Crystal & Symmetry & System & Method & Remark & Result & measured \\
\hline
EuO & Fm-3m & - & PBE0 & - & net magnetization 3.50 μB per atom & saturation moment per atom = 3.45 μB \\
AsI$_{3}$ & #148 & - & HSE06+D3 & - & formation energy -0.18 eV per atom & formation enthalpy = -58.2 kJ/mol (D0_5, trigonal, 298 K) \\
Re$_{2}$P & #62 & - & DFT-r2SCAN & - & a-axis length 5.524 Å; lattice parameter b 2.945 Å; c-axis lattice parameter 10.052 Å & a = 5.54, b = 2.939, c = 10.04 Å (diffraction, on the paper's own axes) \\
siderite (FeCO3) & R-3c & - & DFT-PBEsol & - & mean atomic volume 9.4 Å³ per atom & volume = 9.77 Å³/atom (diffraction) \\
orthorhombic CrAg$_{2}$O$_{4}$ & - & - & HSEsol & - & mean atomic volume 13.6 Å³ per atom & volume = 13.99 Å³/atom (diffraction) \\
monoclinic CrS & - & - & r²SCAN+rVV10 & - & spin moment per Cr atom 3.29 Bohr magnetons & ordered moment = 3.4 μB (for Cr, 77 K) \\
CuBiOSe & #129 & - & BEEF-vdW & - & a-axis length 3.985 Å; c-axis lattice parameter 9.197 Å & a = 3.921, c = 8.913 Å (298 K) \\
Cs2AgF4 & Cmce & - & vdW-DF2 & - & computed energy gap 0.25 eV & Cs2AgF4 (phase not stated): optical gap = 2.2 eV (charge-transfer absorption, optical absorption) \\
ZnTa2O6 & P42/mnm & on the r2SCAN+D4 structure & DFT-r2SCAN & of the electrons alone, at long wavelengths & n 2.26; optical anisotropy Δn 0.0792 & - \\
Sn$_{3}$Lu$_{5}$ & #193 & - & r²SCAN+rVV10 & - & formation energy -0.78 eV per atom & - \\
B1 CaSe & - & - & DFT-PBEsol & - & TO phonon frequency at Γ 182 cm⁻¹ & zone-centre TO phonon = 168 cm⁻¹ \\
hexagonal ErSi$_{2}$ & - & - & PET-OMat (a learned potential that was trained on PBE), at its own relaxed structure and not DFT's & - & formation energy -0.51 eV per atom & - \\
WB$_{4}$ & #194 & - & vdW-DF-cx & - & polycrystalline shear modulus G 214 GPa; effective isotropic Young modulus Y 518 GPa; Poisson coefficient ν in the isotropic approximation 0.211; C$_{11}$ 559 GPa; C$_{12}$ 124 GPa; C$_{13}$ 105 GPa & - \\
SnZr$_{2}$C MAX phase & - & - & DFT-PBEsol & - & mean atomic volume 17.6 Å³ per atom & - \\
LiIn & Fd-3m & - & PBE0 & - & C$_{33}$ 53.5 GPa; C$_{44}$ 42.9 GPa; C$_{66}$ 42.9 GPa & C44 = 26.66 GPa (single crystal, 293 K, ultrasonic) \\
Pb$_{2}$RbBr$_{5}$ & #140 & structure from r2SCAN with the rVV10 vdW correction & an optimally tuned hybrid with spin-orbit coupling & - & computed lowest direct bandgap 4.23 eV & optical gap = 3.47 eV (polarized optical absorption edge) \\
hexagonal close-packed Y & - & - & HSEsol & - & mean atomic volume 32.8 Å³ per atom & volume = 33.18 Å³/atom (diffraction) \\
NbInSr$_{2}$O$_{6}$ & #14 & - & HSE06+D3 & - & static ε$_{r}$ 23.1 & NbInSr2O6 (phase not stated): static permittivity = 26 (ceramic, microwave frequency) \\
CsCl-type TlBr & #221 & - & r²SCAN+D3 & - & bulk modulus B 25 GPa & bulk modulus = 22.4 GPa (adiabatic) \\
orthorhombic CaSiN$_{2}$ & - & - & DFT-HSE06 & - & formation energy -1.30 eV per atom & - \\
Ta$_{2}$Rb$_{3}$AsS$_{11}$ & #9 & - & r²SCAN+D3 & - & computed lowest direct bandgap 2.20 eV & optical gap = 2.21 eV (powder, electronic absorption spectroscopy) \\
SbF$_{3}$ & #40 & - & OFR2 & - & a-axis length 7.147 Å; lattice parameter b 7.374 Å; c-axis lattice parameter 4.862 Å & a = 7.26, b = 7.46, c = 4.95 Å (diffraction, on the paper's own axes) \\
Sn$_{2}$SrSe$_{4}$ & #43 & - & DFT-PBE & - & formation energy -0.83 eV per atom & - \\
Hg$_{2}$Pt & #123 & - & HSE06+D3 & - & formation energy -0.14 eV per atom & formation enthalpy = -5.5 kcal/mol \\
Cs$_{2}$In$_{2}$Te$_{6}$O$_{16}$ & #2 & - & r²SCAN0 & - & formation energy -1.35 eV per atom & - \\
alpha-KNO$_{3}$ & - & - & r²SCAN0 & - & computed lowest direct bandgap 6.26 eV & - \\
B2 ScAg & Pm-3m & - & DFT (LDA) & - & mean atomic volume 18.6 Å³ per atom & volume = 19.86 Å³/atom (diffraction) \\
wurtzite-derived ZnSiN$_{2}$ & - & - & DFT-PBEsol & - & a-axis length 5.237 Å; lattice parameter b 6.235 Å; c-axis lattice parameter 5.024 Å & a = 5.246, b = 6.28, c = 5.022 Å (powder XRD, on the paper's own axes) \\
rock-salt YbS & #225 & - & revTPSS & the same as without the splitting, since it is a metal in revTPSS & top Γ-point phonon frequency ν$_{max}$ with the long-range dipole-dipole (LO-TO) correction 245 cm⁻¹ & zone-centre LO phonon = 272 cm⁻¹ (300 K) \\
phenakite-type BeLi$_{2}$F$_{4}$ & - & - & PBE0 & - & formation energy -3.26 eV per atom & formation enthalpy = -2273 kJ/mol (298 K, Kubaschewski's thermochemical tables) \\
GdAlO3 perovskite & Pnma & - & LAK & in its own antiferromagnetic order & net magnetization 0.00 μB per atom & - \\
pyrite-type NiSe$_{2}$ & - & - & DFT-r2SCAN & - & formation energy -0.33 eV per atom & formation enthalpy = -108.9 kJ/mol (298 K, quoted from Gmelin's Handbook of Inorganic Chemistry) \\